Within DFT (PBE), a neutral tungsten monovacancy (site 1 of 4) in ordered WS0.75Se1.25 [P3m1] (36-atom host supercell) is found to have a calculated gap between filled and empty levels of 0.000 eV.
The (010) surface of Sc2TiSiO7 [Cm] (13.0 Å film) was studied in DFT (PBEsol), where its mean distance to the nearest neighbour equals 1.777 Å, its distance between the film's outermost nuclei equals 12.02 Å and its shortest distance between two atoms equals 1.626 Å.
Within DFT (PBE), Ba2Ca2LiMg3Zn4 [Pm] is found to have a volume of 26 Å³ per atom.
Ti3CN2 [P21/m] was studied in PW91, where its formation energy equals -1.7 eV per atom.
A neutral aluminum monovacancy in CoCuAl2 [P4/mmm] (vs. pure elements, 32 atoms/cell) was studied in r2SCAN meta-GGA (remark: doubtful: it includes the strain energy of another functional's geometry), where its formation energy equals 3.0 eV.
ScAlB2N4 [P3m1] was studied in DFT (PBEsol), where its electron effective mass equals 1.12 electron masses.
Within r2SCAN meta-GGA, the (110) surface of LiMgPdSn-type VFeCoAl (film thickness 4.0 Å) (remark: doubtful: it includes the strain energy of another functional's geometry) is found to have a surface energy of 2.5 J/m².
Within DFT (PBEsol), NiS [Fm-3m] is found to have a volume of 13 Å³ per atom. As measured, NiS (R3m) has a volume of 13.96 Å³/atom (diffraction).
The (10-10) surface of SrCa2F6 [P-3m1] (film thickness 10.2 Å) was studied in DFT (PBEsol), where its mean distance to the nearest neighbour equals 2.264 Å, its distance between the film's outermost nuclei equals 9.346 Å and its shortest distance between two atoms equals 2.081 Å.
Cd3Zn2S3Se2 [Cm] was studied in HSE06@PBE, where its calculated widest gap near the Fermi level equals 1.595 eV and its calculated gap between filled and empty levels equals 1.595 eV.
TiGeSi [F222] was studied in r2SCAN+D3(BJ)-ATM, where its density of states within about 0.4 eV of the Fermi level equals 0.345 states/eV per atom.
Within PBE+D3(BJ), NbWSe4 [Pmn21] is found to have a volume of 21 Å³ per atom.
Within PET-OMat-S (machine-learned potential), Cs2SnGeCl6 [P4/mmm] is found to have an elastic constant C44 of 7.36 GPa and a highest zone-centre vibration of the computed cell of 220.5 cm⁻¹.
Within optB88-vdW, Al3Ga3Sb2As4 [P3m1] (remark: doubtful: it includes the strain energy of another functional's geometry) is found to have an energy of mixing from Ga3SbAs2 and Al3SbAs2 in the P3m1 structure of 3.256 meV/atom.
Within r2SCAN meta-GGA, a neutral C vacancy in rhodochrosite (MnCO3) [R-3c] (40-atom cell, from the pure elements) is found to have a formation energy of 5.1 eV.
Within revPBE, a cadmium dopant on a manganese site (site 1 of 2) in hausmannite (Mn3O4) (1 out of 12) (remark: not the ground state) is found to have a net spin moment of the cell of 47 μB and a largest spin moment on one atom of 4.535 μB.
The (110) surface of chalcopyrite AgGaTe2 (film thickness 4.4 Å) was studied in DFT (PBEsol), where its surface energy equals 0.3 J/m².
A sulfur dopant on a phosphorus site (next to 2 B) in GaB2P3 [I-4m2] (1 out of 15) was studied in DFT (PBE), where its substitution energy equals 0.9 eV.
Within HSE06 hybrid DFT, the (11-20) surface of Cd2AsBr [P3m1] (film thickness 6.7 Å) is found to have an ionization energy of 5.6 eV.
A two-dimensional (2D) nanosheet of ZrSSe [P-3m1] (1-layer) was studied in PBE0@PBE, where its ionization energy equals 6.7 eV.
Within DFT-LDA, the (010) surface of ordered Mg0.8Cd0.2O [Immm] (film thickness 4.3 Å) is found to have a surface energy of 1.0 J/m².
Within r2SCAN+rVV10, Pt2O2SeS [Pm] is found to have a volume of 15 Å³ per atom.
A neutral tellurium-on-selenium antisite (site 3 of 3) in Mo4S3Se3Te2 [Pm] (24-atom host supercell) was studied in r2SCAN+D3(BJ), where its mean outward shift of the defect site's first shell of neighbours equals 0.046 Å and its largest shift of a host atom equals 0.063 Å.
A magnesium dopant on a titanium site (site 5 of 5) in TaTi7Si8 [Pmmm] (1 out of 14) was studied in DFT (PBEsol), where its substitution energy equals 1.6 eV.